Simulation summary

Crystal	Symmetry	Case	lab value	Method	Calculated band gap [eV]
PbGe2H6	C2/m, no. 12	-	-	HSE03	0.33
pyrochlore lead metastannate	-	external pressure of 4 GPa	PbSnO3 (Fd-3m) at ambient pressure: band gap 2.8 eV (powder, UV-vis diffuse reflectance)	HISS	0.00
chromium germanide Cr3Ge	Fm-3m, no. 225	(111) biaxial strain, ε = +1%	unstrained Cr3Ge (A15, Pm-3n): band gap 0 eV (a metal, no gap)	HSE06	0.00
gadolinium oxide chloride	P4/nmm, no. 129	-3% uniaxial strain parallel to [001]	-	HSE06	6.02